| compound | space group | case | method | remark | highest zone-center phonon frequency [cm-1] | measured |
|---|---|---|---|---|---|---|
| BaSnO2 | P4mm | - | r²SCAN+rVV10 | without LO-TO splitting | 357 | - |
| 4H-carborundum | - | biaxial ε_∥ = +0.8%, (0001) plane | PBE | without LO-TO splitting | 887 | unstrained SiC (3-layer polytype, F-43m): highest zone-centre phonon 795 cm⁻¹ (Raman) |
| rock-salt molybdenum monocarbide | - | - | PBEsol | without LO-TO splitting | 404 | - |
| Be2Mg2TeSe3 | R3m | - | PBEsol | without LO-TO splitting | 530 | - |
| MgH4As2O8 | P-1 | - | SevenNet-0 (machine-learned potential) | without LO-TO splitting | 3206 | - |
| hafnon (hafnium orthosilicate) | - | - | PBEsol | without LO-TO splitting | 1017 | highest zone-centre phonon 1018 cm⁻¹ (Raman spectroscopy) |
| V6SnGe | Pm-3 | - | SevenNet-0 (machine-learned potential) | without LO-TO splitting | 224 | - |
| AgCaPO4 | Cmcm | - | MACE-MPA-0+D3(BJ) (machine-learned potential) | without LO-TO splitting | 1028 | - |
| zinc-blende CdTe | F-43m | -1% biaxial strain in the (110) plane | Stillinger-Weber (force field) | without LO-TO splitting | 172 | unstrained CdTe (F-43m): highest zone-centre phonon 141 cm⁻¹ (Raman scattering) |
| HfCrC | P3m1 | - | PET-OMat-S (machine-learned potential) | without LO-TO splitting | 590 | - |
| TaNb3S8 | P-6m2 | - | GFN1-xTB (tight binding) | without LO-TO splitting | 361 | - |
| AlGaSb2 | P3m1 | biaxial ε_∥ = -4.5%, (11-20) plane | PBE | without LO-TO splitting | 335 | - |